Computed values

## CsNaTlBi [R3m]
hybrid DFT (HSE06) results
calculated min. direct gap: 1.056 eV

## Sn3Pt2Se10 [P-3m1], -2% biaxial strain in the (0001) plane
HSE06+D3(BJ) results
calculated min. direct gap: 1.495 eV

## orthorhombic indium monoselenide (InSe) [Pnnm, #58]
WC results
calculated min. direct gap: 1.008 eV
experimental value: InSe (layered): smallest direct gap = 1.42 eV (optical)

## monoclinic LiBi₄Nb₃O₁₄ [C2/c, #15]
DFT (r2SCAN) results
calculated min. direct gap: 3.267 eV
experimental value: band gap = 3.0 eV

## trigonal NaLiZnS₂ [P3m1, #156], (0001) plane strained biaxially by -0.75%
DFT (r2SCAN) results
calculated min. direct gap: 2.532 eV
experimental value: unstrained NaLiZnS2 (alloy, P-3m1): band gap = 3.41 eV (UV-Vis transmission)

## Cu2AlInO4 [R-3m], on the lattice of Cu2InGaO4
hybrid DFT (HSE06) results
calculated min. direct gap: 2.956 eV
isotropic shear modulus μ (Hill approximation): 47.77 GPa
VRH Young's modulus: 127.7 GPa
elastic stiffness constant C11: 176.1 GPa
elastic stiffness constant C12: 81.00 GPa
elastic stiffness constant C13: 83.91 GPa

## triclinic C₅H₃BrN₂Se₂ [P1, #1], P = 4 GPa
HSE06+D3 results
calculated min. direct gap: 3.161 eV
harmonic average of the effective mass of holes over crystal directions: 1.248 m₀

## monoclinic strontium sulfite (SrSO₃) [P2₁/m, #11]
HSE06@PBE results
calculated min. direct gap: 5.974 eV

## tetragonal LiSr₂AuO₄ [P4/mmm, #123], (001) plane strained biaxially by +1%
DFT (r2SCAN) results
calculated min. direct gap: 1.632 eV

## rhombohedral BaIn₂SnO₆ [R3̄, #148], in the SrIn₂SnO₆ lattice
DSH results
calculated min. direct gap: 5.672 eV

## tetragonal Mg₂ZnO₃ [I4/mmm, #139], under biaxial strain of +1% in the (100) plane, other dimensions fixed
DFT (LDA) results
calculated min. direct gap: 3.220 eV

## rhombohedral In₃VO₇ [R3m, #160], (0001) plane strained biaxially by -2%
DFT (r2SCAN) results
calculated min. direct gap: 3.265 eV

## Sr3WS6 [C2/m]
hybrid DFT (HSE06) results
calculated min. direct gap: 1.106 eV

## orthorhombic aluminum selenide (Al₂Se₃) [Pna2₁, #33], P = 1.5 GPa
PBE0 results
calculated min. direct gap: 2.620 eV
experimental value: Al2Se3 (defect wurtzite, P63mc) at ambient pressure: band gap = 3.1 eV (300 K)

## KO3I [P21/m]
DFT (r2SCAN) results
calculated min. direct gap: 3.587 eV
experimental value: KO3I (P1): optical gap = 4.02 eV (single crystal, 298 K, optical absorption edge)

## monoclinic ZnCdHg₄S₂Se₄ [Cm, #8]
r²SCAN0 results
calculated min. direct gap: 1.406 eV

## monoclinic TlAsP₂Se₆ [P2₁, #4]
DFT-PBEsol results
calculated min. direct gap: 1.268 eV

## cubic Ag₁₅P₄S₁₆Cl₃ [I4̄3d, #220], under biaxial strain of +3% in the (110) plane, other dimensions fixed
r²SCAN+D3(BJ) results
calculated min. direct gap: 1.712 eV

## CdPb4S5 [I4/mmm], -2% uniaxial strain along [100]
evGW@r²SCAN results
calculated min. direct gap: 1.286 eV

## HfSn2PtS8 [P3m1], +2.4% biaxial strain in the (0001) plane
B1WC results
calculated min. direct gap: 2.253 eV
median optical transition energy: 5.444 eV

## HfZrTi₂Se₈, nanosheet
GW (G₀W₀@r²SCAN) results
calculated min. direct gap: 0.985 eV

## tetragonal NaLiWO₄ [I4̄, #82], in the NaLiCrO₄ lattice
evGW0@r²SCAN results
calculated min. direct gap: 8.313 eV

## cubic cesium hexafluorosilicate (Cs₂SiF₆) [Fm3̄m, #225], (111) plane strained biaxially by +2%
evGW0@PBEsol results
calculated min. direct gap: 11.37 eV

## rhombohedral Nb₂Os₃Sn₂ [R3m, #160]
DFT (r2SCAN) results
calculated min. direct gap: 0.988 eV